Computed values

Compound & Space group & System & Method & Remark & Result & lab value \\
\hline
AlB2-type zirconium boride & - & - & HSE06 & - & average DOS within approximately ±0.2 eV of the Fermi level 0.082 states/eV per atom & - \\
PtSrGe$_2$ & R$\bar{3}$m & - & PBEsol & - & average DOS within approximately ±0.2 eV of the Fermi level 0.308 states/eV per atom; average v$_F$ 7.078 10⁵ m/s & - \\
ZnNa$_2$SiSe$_4$ & I$\bar{4}$ & at 2 GPa & HSE06 & - & lattice constant a 6.622 Å; cell parameter along the c axis 8.835 Å; volumetric mass density 3.903 g/cm3; nearest-neighbor distance averaged over all atoms 2.435 Å; shortest bond length from Na to its first coordination sphere 2.782 Å; longest Na bond length in the first coordination shell 2.973 Å & - \\
GaCuBeSe$_3$ & Cc & - & TPSS & doubtful: it includes the strain energy of another functional's geometry & formation energy per atom -0.55 eV atom⁻¹ & - \\
In$_8$IrLa$_2$ & P4/mmm & - & r2SCAN & - & volume per atom 25.3 A^3/atom & volume = 24.79 Å³/atom (293 K, diffraction) \\
Sn$_6$Ge$_7$Pb$_3$ & Pm & at 2 GPa & PBEsol & - & average DOS within approximately ±0.4 eV of the Fermi level 0.214 states/eV per atom & - \\
Pt$_2$NpGe$_2$ & I4/mmm & - & rVV10 & not the ground state; doubtful: it relaxed to a cell whose proportions differ from the given one's by over 8% & formation energy per atom -0.48 eV atom⁻¹ & - \\
Ga$_6$Cr$_6$Mn & Immm & - & LDA (VWN) & - & calculated band gap 0.00 eV & - \\
Fe$_2$SiGe & P2$_1$ & - & PET-OMat-S (machine-learned potential) & - & volume per atom 11.8 A^3/atom & - \\
Bi$_9$Cd$_4$Sr$_9$ & Pbam & (010) biaxial strain, ε = +2% & HISS & - & average DOS within approximately ±0.4 eV of the Fermi level 0.246 states/eV per atom; elastic strain energy 5.278 meV atom⁻¹; average in-plane stress (tensile positive) 1.161 GPa & - \\
PtTiSr$_2$O$_6$ & I4/m & - & PBEsol & - & volume per atom 12.0 A^3/atom & - \\
Cd$_2$PbSeTe$_2$ & P3m1 & at 2 GPa & r2SCAN & - & lattice constant a 4.490 Å; cell parameter along the c axis 23.86 Å; volumetric mass density 6.109 g/cm3; nearest-neighbor distance averaged over all atoms 2.781 Å & - \\
NpSe (neptunium monoselenide) & Pm$\bar{3}$m & - & HSE06 & - & net spin moment 2.48 μB per atom & - \\
CrLiK$_2$H$_6$ & P$\bar{3}$m1 & - & PBEsol & - & volume per atom 13.7 A^3/atom & - \\
ZrSeTe & P3m1 & (0001) biaxial strain, ε = -2.4% & r2SCAN+rVV10 & - & average DOS within approximately ±0.2 eV of the Fermi level 0.233 states/eV per atom; elastic strain energy 10.53 meV atom⁻¹; average in-plane stress (tensile positive) -2.734 GPa & - \\
NiAgIr3 & Cm & - & PBEsol & - & formation energy per atom 0.22 eV atom⁻¹ & - \\
Ga$_2$MgTe$_4$ & Fmm2 & - & PBEsol & - & energy at which optical absorption first reaches 10 per micrometre 1.698 eV; optical reflectivity at a wavelength of 589 nm 33.16 %; index of refraction at 589 nm 3.549; extinction coefficient k at 589 nm 0.738; index of refraction at 193 nm 1.186; extinction coefficient k at 193 nm 2.322 & - \\
Pd$_3$Pt$_2$Co & R32 & - & PBEsol & - & average DOS within approximately ±0.2 eV of the Fermi level 1.421 states/eV per atom; spin polarisation near the Fermi level -50.46 %; largest single-site spin moment (m$_{max}$) 2.128 μB & - \\
In5AlN4P2 & R3 & - & PET-OMAD-S (machine-learned potential) & - & K$_0$ 100 GPa & - \\
NiPd$_2$Fe$_3$ & Imma & (001) biaxial strain, ε = +1.6% & PBEsol & - & average DOS within approximately ±0.4 eV of the Fermi level 0.734 states/eV per atom; spin polarisation near the Fermi level -50.98 %; largest single-site spin moment (m$_{max}$) 2.903 μB; elastic strain energy 4.277 meV atom⁻¹; average in-plane stress (tensile positive) 3.317 GPa & - \\
AlAuPtY$_3$Mg$_3$ & P$\bar{6}$ & - & r2SCAN & - & optical reflectivity at a wavelength of 589 nm 62.11 %; index of refraction at 589 nm 2.431; extinction coefficient k at 589 nm 3.728; index of refraction at 193 nm 1.138; extinction coefficient k at 193 nm 1.927 & - \\
C$_7$H$_5$P & Pc & at 1.5 GPa & HISS & - & calculated band gap 3.54 eV & - \\
Co$_6$LaAs$_2$ & P4/mmm & - & r2SCAN & - & net spin moment 1.24 μB per atom & - \\
Pt$_2$CoCr & P4/mmm & (001) biaxial strain, ε = +4.5% & PBEsol & doubtful & strain along the (001) plane normal -4.240 % & - \\
Ga$_3$Ag$_3$Y$_3$SrBa$_2$ & Imm2 & - & SevenNet-0 (machine-learned potential) & - & formation energy per atom -0.29 eV atom⁻¹ & - \\
Pb2Se3 & R-3c & +1% biaxial strain in the (0001) plane, other dimensions held & r2SCAN+rVV10 & - & average DOS within approximately ±0.2 eV of the Fermi level 0.845 states/eV per atom; elastic strain energy 1.755 meV atom⁻¹; average in-plane stress (tensile positive) 0.934 GPa & - \\
Si$_5$Ge$_3$C$_2$ & Cm & at 9 GPa & SOGGA & - & calculated band gap 0.00 eV & - \\
AgAuLa$_2$Mg$_4$ & Pm & - & r2SCAN & - & volumetric mass density 5.662 g/cm3; nearest-neighbor distance averaged over all atoms 2.859 Å; lattice constant a 8.724 Å; b 8.150 Å; cell parameter along the c axis 8.726 Å; lattice angle β of the conventional cell 105.4 deg & - \\
AlFeRu$_2$ & Fm$\bar{3}$m & (110) biaxial strain, ε = -1.6% & MACE-MPA-0 (machine-learned potential) & not the ground state & volume per atom 13.2 A^3/atom & - \\
Co2AgAl3 & P3m1 & - & PBEsol & - & volume per atom 14.1 A^3/atom & - \\
Ti$_5$Se$_3$S & Cm & - & r2SCAN & - & volume per atom 17.8 A^3/atom & - \\
Ni$_5$PdIr & Imm2 & - & PET-OMat-S (machine-learned potential) & - & K$_0$ 207 GPa & - \\